Relaxed structures from a DFT study of Ca on Be's site in BeO (P63mc)

They can include metastable forms and reference structures, such as a clean host or a free molecule. Learned potentials proposed many of the starting structures, and made any amorphous part.

A periodic cell (Be51CaO52), relaxed in DD-RSH-CAM with forces of up to 0.11 eV/Å left:
104
Lattice="6.7271 6.991 0 -2.6908 9.3213 0 4.0363 2.3303 8.741" pbc="T T T"
Be 2.687 6.222 -0.001
Be 2.733 10.875 0.004
Be 1.322 13.164 0.005
Be 4.011 13.24 0.004
O 4.04 8.54 1.65
O -1.348 8.552 1.648
O 1.337 3.877 1.655
O 4.026 3.87 1.661
O -0.002 6.211 1.652
O 2.692 6.213 1.659
O 5.368 6.219 1.656
O 1.34 8.543 1.652
O -0.007 10.862 1.655
O 2.702 10.875 1.657
O 5.391 10.877 1.651
O 4.025 13.214 1.657
O 6.723 8.543 2.02
Be 2.684 3.097 2.192
Be 1.342 5.439 2.186
Be 4.027 5.426 2.196
Be -0.001 7.765 2.187
Be 2.687 7.767 2.187
Be 1.351 10.091 2.185
Be 4.046 10.095 2.183
Be 2.685 12.428 2.193
Be 5.379 12.434 2.186
Be 4.031 14.767 2.181
Be 5.355 7.755 2.292
Be -1.328 10.081 2.293
Be 6.723 10.122 2.292
O 1.343 5.442 3.826
O -0.001 7.761 3.835
O 2.683 7.772 3.831
O 1.35 10.091 3.825
O 4.043 10.092 3.833
O 5.38 12.431 3.829
O 4.037 14.764 3.827
O 2.688 3.102 3.856
O 4.031 5.421 3.854
O 5.343 7.748 3.903
O 8.102 7.739 3.903
O 6.721 10.138 3.903
O 2.684 12.428 3.85
Be 1.339 3.901 4.383
Be 4.031 3.876 4.402
Be 2.679 6.222 4.357
Be 5.383 6.205 4.382
Be 1.339 8.542 4.366
Be 4.021 8.541 4.392
Be 6.725 8.545 4.371
Be 0.011 10.858 4.382
Be 2.693 10.858 4.354
Be 5.37 10.887 4.391
Be 4.044 13.211 4.353
Be 6.728 13.205 4.365
Be 5.386 15.517 4.392
O 2.669 6.242 5.985
O 5.408 6.223 6.001
O 1.332 8.549 6.015
O 4.03 8.539 6.03
O 6.73 8.549 6.028
O 9.412 8.513 6.001
O 2.692 10.838 5.984
O 5.364 10.88 6.03
O 8.047 10.894 6.002
O 4.069 13.209 5.982
O 6.736 13.207 6.015
O 5.379 15.513 6.03
O 4.035 3.88 6.123
Be 4.034 5.546 6.516
Be 9.321 10.042 6.521
Be 1.338 10.099 6.543
Be 2.788 12.368 6.507
Be 8.079 12.435 6.544
Be 4.035 14.743 6.548
Be 8.058 7.741 6.553
Be 2.672 7.79 6.554
Be 5.391 7.779 6.553
Be 4.037 10.081 6.558
Be 6.707 10.1 6.553
Be 5.406 12.429 6.553
Be 6.726 14.754 6.558
O 4.032 5.824 8.082
O 9.078 9.9 8.086
O 3.034 12.229 8.074
O 6.7 5.398 8.207
O 8.022 7.684 8.209
O 2.641 7.847 8.207
O 5.415 7.82 8.207
O 4.064 10.036 8.206
O 6.659 10.098 8.206
O 5.476 12.426 8.207
O 8.112 12.425 8.204
O 6.726 14.757 8.212
O 8.056 17.125 8.204
Ca 4.04 3.881 8.703
Be 5.397 6.31 8.723
Be 4.044 8.539 8.738
Be 9.319 8.474 8.725
Be 2.767 10.807 8.721
Be 7.976 10.84 8.722
Be 5.372 10.865 8.738
Be 4.142 13.154 8.723
Be 9.404 13.318 8.723

A periodic cell (Be51CaO52, charge -1, net moment 1 μB), relaxed in DD-RSH-CAM with forces of up to 0.11 eV/Å left:
104
Lattice="6.7271 6.991 0 -2.6908 9.3213 0 4.0363 2.3303 8.741" pbc="T T T"
Be 4.014 13.229 0.006
O 1.344 3.88 1.641
O 4.031 3.875 1.648
O 0 6.208 1.647
O 2.69 6.222 1.643
O 1.332 8.548 1.643
O 4.028 8.547 1.648
O 2.709 10.877 1.65
O 5.398 10.877 1.639
O 5.368 6.218 1.655
O -1.342 8.543 1.654
O 0.009 10.871 1.658
O 4.03 13.203 1.661
O 6.726 8.539 1.95
Be 2.69 3.103 2.186
Be 1.346 5.437 2.176
Be 4.029 5.438 2.18
Be 0 7.765 2.188
Be 2.681 7.778 2.179
Be 1.354 10.097 2.18
Be 4.054 10.097 2.171
Be 2.689 12.429 2.191
Be 5.382 12.429 2.184
Be 4.032 14.761 2.175
Be 5.363 7.764 2.26
Be -1.334 10.084 2.261
Be 6.732 10.108 2.256
O 2.691 3.109 3.834
O 1.347 5.446 3.816
O 4.029 5.456 3.813
O 0.002 7.764 3.833
O 2.681 7.788 3.82
O 1.353 10.098 3.812
O 4.059 10.095 3.81
O 2.684 12.432 3.831
O 5.384 12.431 3.826
O 4.035 14.761 3.821
O 8.091 7.738 3.872
O 5.35 7.761 3.877
O 6.732 10.133 3.88
Be 2.677 6.239 4.346
Be 2.707 10.861 4.336
Be 1.355 3.898 4.391
Be 4.032 3.916 4.384
Be 5.386 6.217 4.363
Be 4.026 8.548 4.378
Be 6.728 8.549 4.359
Be 1.339 8.563 4.389
Be 0.001 10.86 4.359
Be 5.384 10.887 4.382
Be 4.033 13.205 4.371
Be 6.731 13.207 4.367
Be 5.383 15.517 4.383
O 2.755 10.807 5.936
O 4.034 4.023 6.002
O 5.42 6.249 5.982
O 2.659 6.274 5.969
O 4.041 8.536 6.016
O 9.356 8.485 5.954
O 1.331 8.57 6.019
O 6.727 8.555 6.013
O 5.384 10.88 6.018
O 8.066 10.894 5.999
O 4.055 13.201 5.985
O 6.737 13.211 6.007
O 5.372 15.506 6.019
Be 4.033 5.575 6.478
Be 8.047 7.734 6.535
Be 2.656 7.815 6.544
Be 5.396 7.783 6.542
Be 4.057 10.076 6.539
Be 6.737 10.112 6.544
Be 5.392 12.436 6.545
Be 8.088 12.427 6.53
Be 4.029 14.724 6.534
Be 6.741 14.771 6.547
Be 2.721 2.982 6.568
Be 1.341 10.286 6.608
Be 2.664 12.292 6.564
O 4.04 5.804 8.068
O 9 9.889 8.122
O 3.116 12.217 8.121
O 6.706 5.394 8.2
O 8.015 7.669 8.199
O 2.645 7.837 8.206
O 5.419 7.812 8.199
O 4.062 10.016 8.197
O 6.63 10.104 8.2
O 5.507 12.432 8.204
O 8.121 12.425 8.197
O 6.729 14.753 8.209
O 8.05 17.091 8.264
Ca 4.037 3.811 8.587
Be 5.396 6.294 8.708
Be 4.045 8.525 8.728
Be 9.31 8.472 8.727
Be 6.723 8.558 8.724
Be 2.772 10.802 8.725
Be 7.95 10.844 8.723
Be 5.355 10.871 8.723
Be 4.171 13.158 8.73
Be 6.788 13.207 8.733
Be 9.421 13.303 8.707
Be 5.357 15.488 8.732

A periodic cell (Be51CaO52, charge -2), relaxed in DD-RSH-CAM with forces of up to 0.12 eV/Å left:
104
Lattice="6.7271 6.991 0 -2.6908 9.3213 0 4.0363 2.3303 8.741" pbc="T T T"
Be 4.012 13.213 -0.001
O 1.344 3.879 1.637
O 4.033 3.875 1.648
O -0.002 6.204 1.641
O 2.689 6.223 1.635
O 1.329 8.547 1.64
O 4.026 8.548 1.646
O 2.709 10.875 1.649
O 5.4 10.871 1.634
O 5.366 6.22 1.662
O -1.341 8.543 1.661
O 0.011 10.874 1.661
O 4.031 13.191 1.666
O 6.727 8.538 1.958
Be 2.691 3.102 2.192
Be 1.345 5.437 2.174
Be 4.028 5.44 2.175
Be -0.002 7.761 2.188
Be 2.68 7.779 2.175
Be 1.353 10.096 2.185
Be 4.052 10.095 2.169
Be 2.691 12.425 2.198
Be 5.381 12.423 2.185
Be 4.032 14.755 2.174
Be 5.36 7.764 2.262
Be -1.33 10.083 2.263
Be 6.733 10.108 2.26
O 2.691 3.109 3.832
O 1.35 5.451 3.804
O 4.031 5.465 3.796
O -0.008 7.758 3.82
O 2.687 7.784 3.806
O 1.351 10.093 3.809
O 4.06 10.09 3.801
O 2.685 12.429 3.829
O 5.387 12.423 3.817
O 4.032 14.765 3.812
O 8.088 7.737 3.866
O 5.351 7.763 3.874
O 6.728 10.13 3.873
Be 2.679 6.239 4.343
Be 2.705 10.854 4.347
Be 1.351 3.9 4.413
Be 4.033 3.927 4.379
Be 5.388 6.218 4.361
Be 1.336 8.549 4.404
Be 4.023 8.547 4.377
Be 6.731 8.552 4.364
Be 0.001 10.855 4.371
Be 5.382 10.885 4.385
Be 4.036 13.205 4.392
Be 6.729 13.203 4.369
Be 5.382 15.516 4.385
O 9.332 8.459 5.943
O 2.777 10.777 5.923
O 4.043 4.085 5.958
O 2.669 6.265 5.96
O 5.429 6.263 5.976
O 1.328 8.464 5.978
O 4.043 8.528 6.011
O 6.723 8.56 6.011
O 5.372 10.876 6.014
O 8 10.938 5.98
O 4.12 13.245 5.964
O 6.732 13.207 6
O 5.376 15.517 6.014
Be 4.039 5.585 6.465
Be 8.052 7.738 6.529
Be 2.639 7.806 6.525
Be 5.398 7.788 6.533
Be 4.053 10.076 6.531
Be 6.747 10.131 6.53
Be 5.378 12.447 6.529
Be 8.08 12.419 6.513
Be 4.042 14.718 6.52
Be 6.752 14.764 6.527
Be 2.976 2.867 6.655
Be 1.342 10.553 6.735
Be 2.416 12.181 6.65
O 4.046 5.806 8.065
O 8.997 9.897 8.139
O 3.119 12.226 8.142
O 6.71 5.401 8.201
O 8.014 7.673 8.204
O 2.647 7.829 8.203
O 5.419 7.814 8.197
O 4.056 10.016 8.199
O 6.625 10.107 8.198
O 5.509 12.431 8.205
O 8.122 12.431 8.197
O 6.725 14.746 8.21
O 8.047 17.061 8.312
Ca 4.039 3.818 8.605
Be 5.402 6.295 8.7
Be 4.04 8.525 8.719
Be 9.311 8.477 8.737
Be 6.724 8.564 8.715
Be 2.768 10.808 8.735
Be 7.949 10.849 8.706
Be 5.35 10.874 8.715
Be 4.174 13.163 8.718
Be 6.788 13.205 8.725
Be 9.423 13.301 8.696
Be 5.361 15.49 8.726

A periodic cell (Be51CaO52, charge +1, net moment 1 μB), relaxed in DD-RSH-CAM with forces of up to 0.19 eV/Å left:
104
Lattice="6.7271 6.991 0 -2.6908 9.3213 0 4.0363 2.3303 8.741" pbc="T T T"
Be -0.001 6.228 0.012
Be 2.695 6.224 0.002
Be 1.333 8.528 0.002
Be 0.102 10.806 0
Be 2.713 10.87 0.011
Be 1.344 13.165 0.009
Be 4 13.248 0.008
Be 1.503 4.006 0.062
Be 5.243 11.04 0.053
O -1.348 8.544 1.648
O 4.038 8.536 1.649
O 5.389 10.868 1.647
O 1.347 3.865 1.655
O 4.029 3.862 1.662
O -0.004 6.207 1.651
O 2.687 6.203 1.652
O 5.369 6.208 1.659
O 1.338 8.537 1.651
O -0.003 10.857 1.658
O 2.702 10.869 1.656
O 4.03 13.207 1.656
O 6.725 8.538 1.974
Be 2.7 3.079 2.209
Be 1.337 5.444 2.195
Be 4.032 5.421 2.189
Be -0.004 7.767 2.193
Be 2.682 7.766 2.183
Be 1.349 10.083 2.19
Be 4.031 10.082 2.196
Be 2.691 12.422 2.195
Be 5.381 12.441 2.201
Be 4.036 14.763 2.185
Be 5.358 7.747 2.275
Be -1.33 10.071 2.281
Be 6.724 10.106 2.305
O 1.341 5.437 3.825
O -0.002 7.757 3.839
O 2.682 7.771 3.824
O 1.349 10.089 3.828
O 4.043 10.092 3.834
O 5.379 12.425 3.832
O 4.039 14.757 3.829
O 2.69 3.098 3.863
O 4.031 5.422 3.858
O 8.096 7.74 3.896
O 5.35 7.753 3.889
O 6.722 10.127 3.898
O 2.685 12.424 3.853
Be 2.667 6.229 4.331
Be 1.338 3.896 4.384
Be 4.033 3.866 4.364
Be 5.399 6.212 4.351
Be 1.335 8.543 4.362
Be 4.021 8.542 4.379
Be 6.729 8.539 4.372
Be 0.008 10.849 4.383
Be 2.69 10.855 4.358
Be 5.369 10.883 4.394
Be 4.045 13.207 4.357
Be 6.724 13.203 4.367
Be 5.387 15.517 4.387
O 2.665 6.24 5.975
O 5.407 6.221 5.986
O 1.334 8.547 6.016
O 4.03 8.54 6.023
O 6.726 8.546 6.026
O 9.411 8.515 6.007
O 2.689 10.843 5.992
O 5.365 10.876 6.032
O 8.048 10.89 6.008
O 4.064 13.207 5.993
O 6.737 13.205 6.019
O 5.377 15.513 6.034
O 4.033 3.907 6.138
Be 4.033 5.523 6.316
Be 2.67 7.801 6.528
Be 5.391 7.786 6.524
Be 9.309 10.031 6.529
Be 1.337 10.097 6.548
Be 6.703 10.096 6.55
Be 2.795 12.361 6.521
Be 8.068 12.429 6.536
Be 4.046 14.74 6.539
Be 8.057 7.74 6.553
Be 4.035 10.084 6.558
Be 5.406 12.424 6.552
Be 6.726 14.754 6.553
O 4.05 5.965 8.071
O 9.11 9.914 8.108
O 2.991 12.246 8.103
O 6.698 5.394 8.215
O 8.02 7.687 8.214
O 2.649 7.834 8.201
O 5.383 7.785 8.197
O 4.057 10.042 8.209
O 6.661 10.087 8.205
O 5.468 12.418 8.208
O 8.13 12.418 8.208
O 6.728 14.749 8.212
O 8.051 17.112 8.209
Ca 4.029 3.988 8.648
Be 9.331 8.477 8.735
Be 2.75 10.809 8.731
Be 7.973 10.822 8.738
